PET-OMat-S (machine-learned potential) predicts that In3P2As (Imm2) (uniaxially strained by +4.5% along [100]) has a cell volume per atom of 28.0 A^3/atom. r2SCAN+D3(BJ)-ATM predicts that TaWS3Te (P3m1) has a cell volume per atom of 20.5 A^3/atom. PET-OMat-S (machine-learned potential) predicts that In2Sc5N7 (I4/mmm) (uniaxially strained by -0.75% along [001]) has a cell volume per atom of 11.9 A^3/atom. MACE-MPA-0 (machine-learned potential) predicts that Sn2HfGeO8 (Pmmm) (ε_biax = -1.6% in the (100) plane) has a cell volume per atom of 11.7 A^3/atom. When TaYO4 (P2/c) at ambient pressure is measured, the volume is 12.25 Å³/atom (diffraction). DFT (r2SCAN) gives TaYO4 (Cmc2_1) (10 GPa) a cell volume per atom of 12.2 A^3/atom. Experimentally, NaNO2 (Imm2) has a volume of 13.92 Å³/atom (diffraction). BLYP+D3(BJ) gives NaNO2 (Imm2) a cell volume per atom of 12.9 A^3/atom. PBE+rVV10L+U predicts that YVO2Se2 (P-4m2) (remark: doubtful: it relaxed to a cell whose proportions differ from the given one's by over 8%) has a cell volume per atom of 19.6 A^3/atom. PET-OMat-S (machine-learned potential) gives Co3Ge2S2 (R-3m) (uniaxially strained by +2.4% along [0001]) a cell volume per atom of 14.1 A^3/atom. DFT (PBEsol) gives ordered Sr0.5Ca0.5TiO3 (P4mm) (ε_biax = +1.2% in the (001) plane) a cell volume per atom of 11.8 A^3/atom. When unstrained Ti (P63/mmc) is measured, the volume is 17.66 Å³/atom (diffraction). PET-MAD-S 1.6 (machine-learned potential) predicts that alpha-Ti (P63/mmc) (+1.6% biaxial strain in the (0001) plane) has a cell volume per atom of 17.8 A^3/atom. SevenNet-l3i5 (machine-learned potential) gives ZnAgLuPr (P4mm) a cell volume per atom of 24.0 A^3/atom. DFT (PBE) predicts that NiPdIrFe (Pmmm) has a cell volume per atom of 13.4 A^3/atom.